| compound | space group | case | functional | remark | result | experiment |
|---|---|---|---|---|---|---|
| Ni3Sn-type ZrNi3 | - | - | BEEF-vdW | - | calculated density 8.28 g cm⁻³; N(EF) 0.38 per eV per atom | density 8.3 g/cm³ |
| V5Si3 | I4/mcm | (321) surface | r²SCAN | - | specific surface energy 2.66 J/m² | - |
| CoInO3 | No. 63 | - | r²SCAN | - | calculated density 6.42 g cm⁻³; energy above the convex hull of competing phases 110 meV per atom; cohesive energy 4.61 eV per atom | - |
| Zr2WO7 | P1 | - | r²SCAN+rVV10 | - | mean atomic volume 12.2 Å³ per atom | - |
| Li6SrIn6Ge6 | No. 166 | spin-paired calculation | r²SCAN | - | ΔEf -0.34 eV per atom | - |
| MgCrSb | No. 129 | - | r²SCAN+rVV10 | - | ΔEf -0.28 eV per atom | - |
| AuGeNbO5 | No. 14 | - | r²SCAN | - | calculated density 7.79 g cm⁻³; energy above the convex hull of competing phases 102 meV per atom; cohesive energy 5.35 eV per atom | - |
| Cu4Co2O5 | No. 7 | - | r²SCAN+U | - | net magnetization 0.01 μB/atom | - |
| ZrNiCu2 | No. 26 | - | r²SCAN | - | net magnetization 0.00 μB/atom | - |
| Tm3Fe4Ge4 | Immm | - | r²SCAN | 4f moments left out | net magnetization 0.00 μB/atom | - |
| Bi6IrO12 | No. 2 | - | r²SCAN | - | E(lowest collinear) − E(spin spiral) 0.0 meV per magnetic atom; spin-spiral twist rate q 0 ° per nm; angle away from parallel or antiparallel alignment for the spiral's nearest rotating spins 0.00 °; proportion of the spin-twist energy penalty cancelled by competing interactions 25 % | - |
| pyrochlore Cd2Os2O7 | - | - | r²SCAN | - | bulk modulus B0 188 GPa | bulk modulus 190.4 GPa (pyrochlore, single crystal, 4 K, high-pressure single-crystal X-ray diffraction) |